Calculated properties

A two-dimensional structure of WMoS4 was studied in DFT-PBEsol, where its ionisation energy equals 5.82 eV.
Within PW91, zinc germanium nitride (ZnGeN2) (space group R3m, #160) (under biaxial strain of -1.6% in the (0001) plane) is found to have an atomic volume of 11.8 Å3/atom. Experiment gives unstrained ZnGeN2 (Pna21) a volume of 11.40 Å³/atom (diffraction).
Within DFT-PBE, In2GaAs3 (space group Imm2, #44) (under biaxial strain of +2% in the (001) plane) is found to have an E(ε) − E(0) of 4.773 meV per atom and a half-trace of the in-plane stress tensor (compression negative) of 1.457 GPa.
Within DFT-HSE06, HfZrN2F2 (space group P-4m2, #115) is found to have a computed minimum direct band gap of 5.133 eV.
Fe3CoTe4 (space group P-4m2, #115) (under biaxial strain of -1.5% in the (001) plane) was studied in rev-vdW-DF2, where its a equals 3.626 Å, its c-axis length equals 12.72 Å, its density equals 7.315 g/cc, its nearest-neighbor distance averaged over all atoms equals 2.526 Å, its smallest first-neighbour distance of tellurium equals 2.483 Å and its longest Te–X distance (X = first-shell neighbor) equals 2.575 Å.
Within r2SCAN+D3(BJ), Sn3NbS5Se3 (space group P3m1, #156) is found to have a density of states N(E) averaged over approximately EF ± 0.4 eV of 0.296 states/eV per atom.
Mg2IrNiO6 (space group P21/c) was studied in PBE+U, where its formation enthalpy equals -1.89 eV per atom.
Ru7Rh (space group Amm2, #38) (shear strain of +3.6% between the [001] and [100] directions) was studied in CHGNet 0.3.0 (machine-learned potential), where its E(ε) − E(0) equals 3.087 meV per atom and its shear stress equals 1.927 GPa.
Within PET-OMat-S (machine-learned potential), WMoSi4 (space group P2, #3) is found to have a formation enthalpy of -0.36 eV per atom.
β-Sn (space group I41/amd) (at 3 GPa) was studied in DFT-r2SCAN, where its density of states N(E) averaged over approximately EF ± 0.2 eV equals 0.417 states/eV per atom, its Fermi-surface average of vF equals 13.86 10⁵ m/s, its intraband plasma frequency ωp (isotropic average) equals 9.328 eV, its basal-plane Drude plasma energy ħω_p equals 9.521 eV, its Drude plasma frequency for light polarized along c equals 8.931 eV and its product of resistivity and electron mean free path, averaged over directions equals 8.446 10⁻¹⁶ Ω m².
Within GFN1-xTB (tight binding), SiGe (space group Cm) (at 1 GPa) (remark: without LO-TO splitting) is found to have a maximum zone-center phonon frequency (no LO-TO splitting) of 440 1/cm. As measured, Si0.5Ge0.5 (diamond-type random alloy, Fd-3m) has a highest zone-centre phonon of 490 cm⁻¹ (film, 300 K, Raman scattering).
A two-dimensional structure of GeSb2SeTe3 was studied in r2SCAN+rVV10, where its computed Eg equals 0.80 eV.
Within DFT-PBE, LuAP (LuAlO3) (space group I4/mcm, #140) is found to have a formation enthalpy of -3.27 eV per atom.
Within DFT-PBEsol, Fe3NiB2 (space group Fmm2, #42) (-3% strain applied along the [001] axis) is found to have an a of 4.218 Å, a b lattice parameter of 7.083 Å, a c-axis length of 6.880 Å, a density of 8.008 g/cc, a nearest-neighbor distance averaged over all atoms of 2.116 Å and a smallest first-neighbour distance of iron of 2.106 Å.
Within DFT-PBE, wurtzite AlAs (space group P63mc) (-3% biaxial strain in the (10-10) plane) is found to have a computed Eg of 1.33 eV. Measurements on unstrained AlAs (zincblende, F-43m) find a band gap of 2.23 eV (0 K).
Hf2CN (space group C2/m, #12) (ordered variant in C2/m) was studied in PW91, where its density of states N(E) averaged over approximately EF ± 0.4 eV equals 0.209 states/eV per atom.
Within DFT-PBEsol, HfTiTa2N4 (space group P2/m, #10) is found to have an atomic volume of 10.4 Å3/atom.
NaCuO (space group F-43m, #216) was studied in DFT-PBE, where its density equals 4.452 g/cc, its nearest-neighbor distance averaged over all atoms equals 2.316 Å, its a equals 5.348 Å and its average of the 4 shortest interatomic distances from the Cu site equals 2.316 Å.
Within SevenNet-0 (machine-learned potential), Au3CuSn4 (space group C2/m, #12) (under biaxial strain of +2% in the (001) plane) is found to have an E(ε) − E(0) of 2.540 meV per atom and a half-trace of the in-plane stress tensor (compression negative) of 0.904 GPa.
Within DFT (LDA), L10 PdNi (space group P4/mmm) is found to have a density of states N(E) averaged over approximately EF ± 0.4 eV of 1.540 states/eV per atom, a DOS spin polarization near EF of -53.08 % and a maximum site-projected spin moment of 0.781 Bohr magnetons.
Within DFT (LDA), GaAl2N3 (space group P3m1, #156) (ordered, space group P3m1, 33% unlike pairs) is found to have an atomic volume of 10.6 Å3/atom.
Hg2SSe (space group R-3m, #166) was studied in DFT-PBEsol, where its density of states N(E) averaged over approximately EF ± 0.2 eV equals 0.463 states/eV per atom and its Fermi-surface average of vF equals 5.481 10⁵ m/s.
Within r2SCAN+D4, NiAs-type barium oxide (space group P63/mmc, #194) (-2.4% strain applied along the [1-100] axis) (remark: doubtful) is found to have an effective mass of electrons of 0.54 mₑ. Measurements on unstrained BaO (phase not stated) find an electron mass of 0.86 m_e (500 to 700 K, polaron, Hall mobility).
Within LAK, GaB2N3 (space group Fmm2) is found to have an effective mass of electrons of 0.56 mₑ.
cubic perovskite barium titanate was studied in DFT-r2SCAN (remark: doubtful: it includes the strain energy of another functional's geometry), where its structural energy difference relative to the P4mm form equals 2.92 meV per atom.
Within rev-vdW-DF2, Sn2BiTaO6 (space group Pmm2) is found to have an effective mass of electrons of 0.61 mₑ.
Within DFT-PBE, Cd2Zn3O5 (space group Imm2, #44) is found to have a formation enthalpy of -1.23 eV per atom.
A two-dimensional structure of MoReSe4 (in the MoReS4 lattice) was studied in DFT-PBE, where its density of states N(E) averaged over approximately EF ± 0.2 eV equals 0.384 states/eV per atom.
Within SevenNet-l3i5 (machine-learned potential), Pt2GeSi (space group Pmn21) (-0.5% biaxial strain in the (010) plane) is found to have an E(ε) − E(0) of 0.259 meV per atom and a half-trace of the in-plane stress tensor (compression negative) of -0.537 GPa.
Within DFT-PBEsol, Ruddlesden-Popper strontium orthotitanate (space group I4/mmm, #139) (under biaxial strain of -0.75% in the (100) plane) is found to have an atomic volume of 13.2 Å3/atom. Measurements on unstrained Sr2TiO4 (I4/mmm) find a volume of 13.58 Å³/atom (diffraction).
GeBi2Te4 (space group R-3m, #166) (at 4.5 gigapascals) was studied in rev-vdW-DF2, where its ΔV/V equals -8.880 %.
Within DFT-r2SCAN, Ba2STe (space group R-3m, #166) (under biaxial strain of -0.75% in the (0001) plane) is found to have an a of 4.715 Å, a c-axis length of 23.62 Å, a density of 4.758 g/cc, a nearest-neighbor distance averaged over all atoms of 3.310 Å, a smallest first-neighbour distance of sulfur of 3.258 Å and a longest S–X distance (X = first-shell neighbor) of 3.258 Å.